Calculated properties

paratellurite (TeO2) by PBEsol -> mass density 6.126 g/cm³, mean distance to the closest neighbouring atom 1.918 angstrom, a-axis lattice constant 4.821 angstrom, lattice parameter c 7.447 angstrom, minimum Te–neighbor distance d_min 1.918 angstrom [expt.: density = 6 g/cm³ (α (paratellurite), single crystal), a = 4.809, c = 7.61 Å (powder X-ray diffraction)]
Ni2Ir2GeSi (P3m1) by PBE -> a-axis lattice constant 4.067 angstrom, lattice parameter c 5.528 angstrom, mass density 12.63 g/cm³, mean distance to the closest neighbouring atom 2.449 angstrom
zinc-blende CdO, +2% biaxial strain in the (110) plane by MACE-MPA-0 (machine-learned potential) -> lowest zone-center optical phonon frequency (negative if imaginary) 287.4 1/cm
ordered Cd0.5Zn0.5F2 (Cmmm), -1% uniaxial strain along [100] by PBEsol -> ε(0) 8.1
ordered Zr0.2Hf0.8N (R-3m) by AM05 (remark: doubtful: it includes the strain energy of another functional's geometry) -> enthalpy of formation -2.06 eV/atom
HgPbCs2Br6 (P4/mmm), at 1.5 GPa by SevenNet-0 (machine-learned potential) -> volume per atom 37.7 Å³ per atom
ZrTiO4 (I-4m2), +0.5% uniaxial strain along [110] by PBEsol -> strain energy per atom 0.119 meV atom⁻¹, σ_uniaxial (tensile > 0) 0.669 GPa
ordered Hf0.5Ti0.5O2 (I-4m2), at 10 GPa by SevenNet-0 (machine-learned potential) (remark: without LO-TO splitting) -> maximum zone-center phonon frequency (no LO-TO splitting) 676 1/cm